Calculated properties

Sr2FeTaO6 (space group P4/mmm) by PBEsol => V/N 12 Å3/atom; vs observed: Sr2FeTaO6 (P21/c): volume = 12.57 Å³/atom (diffraction)